formula; space group; case; functional; remark; result; measured
Ba2AuP; R3m; As_P, 1 in 7; hybrid DFT (HSE06); -; "calculated widest gap in the density of states around E_F 1.340 eV; calculated highest occupied to lowest unoccupied eigenvalue gap 1.340 eV"; -
LiLaPtSn; F-43m; -; hybrid DFT (HSE06); -; "calculated widest gap in the density of states around E_F 0.883 eV; calculated highest occupied to lowest unoccupied eigenvalue gap 0.883 eV"; -
Ti2PtNiGe2; P-4m2; -; hybrid DFT (HSE06); -; "calculated widest gap in the density of states around E_F 0.609 eV; calculated highest occupied to lowest unoccupied eigenvalue gap 0.609 eV"; -
GeSb2Te4; R3m; -; hybrid DFT (HSE06); -; "calculated widest gap in the density of states around E_F 0.413 eV; calculated highest occupied to lowest unoccupied eigenvalue gap 0.413 eV"; -
Pb7F12Cl2; P-6; V_Pb^× (next to 7 F), 42-atom cell; DD-RSH-CAM; -; "calculated widest gap in the density of states around E_F 4.043 eV; calculated highest occupied to lowest unoccupied eigenvalue gap 4.043 eV"; -
NaGeP; P6_3mc; Ge_P^×, 24-atom cell; hybrid DFT (HSE06); -; "calculated widest gap in the density of states around E_F 0.763 eV; calculated highest occupied to lowest unoccupied eigenvalue gap 0.000 eV"; -
α-Gd2NCl3; -; V_Cl^× (4-fold site), 24-atom cell; DD-RSH-CAM; -; "calculated widest gap in the density of states around E_F 3.480 eV; calculated highest occupied to lowest unoccupied eigenvalue gap 1.078 eV; total magnetic moment per cell 57 μB; largest on-site spin moment 7.046 μB"; -
CuIn4AlSe8; P-42m; -; BEEF-vdW; -; "calculated widest gap in the density of states around E_F 0.259 eV; calculated highest occupied to lowest unoccupied eigenvalue gap 0.259 eV"; -
TiMnO4; P2_1/c; V_Ti^×, 36-atom cell; DD-PBE0; doubtful; calculated widest gap in the density of states around E_F 0.359 eV; -
MgCd3Te4; Pm; -; hybrid DFT (HSE06); -; "calculated widest gap in the density of states around E_F 1.958 eV; calculated highest occupied to lowest unoccupied eigenvalue gap 1.958 eV"; -
NpSeO5; -; sheet; SOGGA; -; "calculated widest gap in the density of states around E_F 1.610 eV; calculated highest occupied to lowest unoccupied eigenvalue gap 0.019 eV"; -
Hf2SnS4Se2; Cm; V_Hf^× (site 1 of 2), 27-atom cell; TASK; -; "calculated widest gap in the density of states around E_F 1.373 eV; calculated highest occupied to lowest unoccupied eigenvalue gap 0.045 eV"; -
Cu2InGaO4; Imm2; Ge_In, 1 in 4; hybrid DFT (HSE06); doubtful: the k-mesh, or the interpolation on it, may be too coarse; calculated widest gap in the density of states around E_F 1.232 eV; -
zircon-type BiVO4; -; Cd_Bi, 1 in 6; hybrid DFT (HSE06); doubtful: a missing or small moment may come from starting with too little spin, or none; "calculated widest gap in the density of states around E_F 3.314 eV; calculated highest occupied to lowest unoccupied eigenvalue gap 0.000 eV"; -
TiN3Cl3; P-1; -; HSE06+D3(BJ); -; "calculated widest gap in the density of states around E_F 3.566 eV; calculated highest occupied to lowest unoccupied eigenvalue gap 3.566 eV"; -
Ag2SnSiTe4; Fmm2; Au_Sn, 1 in 4; hybrid DFT (HSE06); -; "calculated widest gap in the density of states around E_F 0.600 eV; calculated highest occupied to lowest unoccupied eigenvalue gap 0.000 eV"; -
AgIn3P2Se2; P-4m2; Cd substituting for In (next to 4 P), 1 in 12; r²SCAN+rVV10; -; "calculated widest gap in the density of states around E_F 0.556 eV; calculated highest occupied to lowest unoccupied eigenvalue gap 0.000 eV"; -
Ba2Sc2O5; P4/mmm; -; evGW@r²SCAN; -; "calculated widest gap in the density of states around E_F 3.109 eV; calculated highest occupied to lowest unoccupied eigenvalue gap 3.109 eV"; -
InGa7P2As6; Cmm2; -; rSCAN; -; "calculated widest gap in the density of states around E_F 0.987 eV; calculated highest occupied to lowest unoccupied eigenvalue gap 0.987 eV"; -
TlGaF6; R-3; V_Tl^×, 32-atom cell; TPSSh; -; "calculated widest gap in the density of states around E_F 3.343 eV; calculated highest occupied to lowest unoccupied eigenvalue gap 0.394 eV; total magnetic moment per cell 3 μB; largest on-site spin moment 0.381 μB"; -
ordered Cs0.2Rb0.8I; R-3m; Tl_Rb (site 2 of 2), 1 in 12; DFT (PBEsol); -; "calculated widest gap in the density of states around E_F 3.591 eV; calculated highest occupied to lowest unoccupied eigenvalue gap 3.591 eV"; -
Cd3AsI3; Pm; Ge_As, 1 in 4; hybrid DFT (HSE06); doubtful: a hybrid seldom loses a moment, so this one has probably kept a false state from its start; "calculated widest gap in the density of states around E_F 0.969 eV; calculated highest occupied to lowest unoccupied eigenvalue gap 0.000 eV; total magnetic moment per cell 0.000 μB; largest on-site spin moment 0.000 μB"; -
BaRh4SO7; Cm; close pair; hybrid DFT (HSE06); doubtful: the cells may be in different spin or electronic states, so their differences needn't come from the stated change; "calculated widest gap in the density of states around E_F 0.699 eV; calculated highest occupied to lowest unoccupied eigenvalue gap 0.496 eV"; -
Cs2ZrO3; Cmcm; -; HLE17; -; "calculated widest gap in the density of states around E_F 4.673 eV; calculated highest occupied to lowest unoccupied eigenvalue gap 4.673 eV"; -
Cd2Zn2S3Te; R3m; Cl_Te, 1 in 4; r²SCAN+D3(BJ)-ATM+SOC; -; "calculated widest gap in the density of states around E_F 1.076 eV; calculated highest occupied to lowest unoccupied eigenvalue gap 0.000 eV"; -
TeSe3O; P1; -; TM; -; "calculated widest gap in the density of states around E_F 1.306 eV; calculated highest occupied to lowest unoccupied eigenvalue gap 1.306 eV"; -
Al4Sb3P; P-43m; Si substituting for Sb, 4.17% Si; hybrid DFT (HSE06); -; "calculated widest gap in the density of states around E_F 1.385 eV; calculated highest occupied to lowest unoccupied eigenvalue gap 0.000 eV"; -
BaH2TeO2F4; Pmn2_1; Al_Te, 1 in 4; RS-DDH; doubtful; calculated widest gap in the density of states around E_F 3.808 eV; undoped BaH2TeO2F4 (Pmn21): optical gap 5.9 eV
AlSeO4F; P-1; -; r²SCAN+D3(BJ); -; "calculated widest gap in the density of states around E_F 4.533 eV; calculated highest occupied to lowest unoccupied eigenvalue gap 4.533 eV"; -
ScNiF5; C2/c; -; DFT (r2SCAN); not the ground state; "calculated widest gap in the density of states around E_F 3.065 eV; calculated highest occupied to lowest unoccupied eigenvalue gap 3.065 eV"; -
cubic CsCdCl3; Pm-3m; V_Cd^×, 40-atom cell; optB88-vdW; -; "calculated widest gap in the density of states around E_F 2.381 eV; calculated highest occupied to lowest unoccupied eigenvalue gap 0.000 eV"; undoped CsCdCl3 (P63/mmc): optical gap 4.75 eV (optical absorption)
K4H3Cl; Cmmm; V_H^× (site 1 of 2), 48-atom cell; GW (G₀W₀@r²SCAN); doubtful; calculated widest gap in the density of states around E_F 2.872 eV; -